D019 Ni3Sn (P = 4 GPa) was studied in OFR2, where its cell volume per atom equals 12.2 A^3/atom. Experimentally, Ni3Sn (P63/mmc) at ambient pressure has a volume of 12.89 Å³/atom (diffraction).
PdCu6Ge [P-6m2] was studied in DFT (r2SCAN), where its calculated electronic band gap equals 0.00 eV.
Ca3SiO [Pm-3m, #221] was studied in DFT (PBEsol), where its formation energy equals -1.55 eV atom⁻¹.
Within DFT (r2SCAN), LaNbVSi2C [P4/mmm, #123] (P = 5 GPa) is found to have a DOS near EF (about ±0.4 eV) of 0.521 states/eV per atom.
Within revTPSS, IrPd2 [I4/mmm, #139] is found to have a cell volume per atom of 14.4 A^3/atom.
Sc3O [P63/mcm, #193] was studied in DFT (PBEsol), where its elastic modulus C33 equals 192.7 GPa, its elastic modulus C44 equals 55.31 GPa, its Poisson's ratio from the Hill-averaged bulk and shear moduli equals 0.235, its isotropic aggregate VP equals 6.720 km s⁻¹, its transverse wave speed cT in a polycrystalline solid equals 3.956 km s⁻¹ and its Debye characteristic temperature from elastic data equals 500.9 K.
Within DFT (PBEsol), TiZrN2 [C2/m] is found to have a formation energy of -1.91 eV atom⁻¹.
Sr10N4SeS3 [P1, #1] ((010)-plane biaxial strain: -3%, cell clamped out of plane) was studied in MS0, where its calculated smallest valence-to-conduction band gap at the same k-point equals 1.407 eV.